DFT results

Within hybrid DFT (HSE06), BaMg3TiN4 (space group P-1) is found to have a calculated direct band gap of 2.82 eV.
Within hybrid DFT (HSE06), chalcopyrite CuAlSe2 (space group #122) is found to have a calculated direct band gap of 2.28 eV and a calculated fundamental gap including spin–orbit effects of 2.24 eV. Measurements on it find a band gap of 2.67 eV (295 K) and a band gap of 2.67 eV (chalcopyrite, 298 K).
Al2 As2 O7 Sr1 (space group #155) was studied in hybrid DFT (HSE06), where its calculated direct band gap equals 5.71 eV.
Within r2SCAN+U, Ba1 O8 V3 (space group #11) is found to have a calculated direct band gap of 1.75 eV.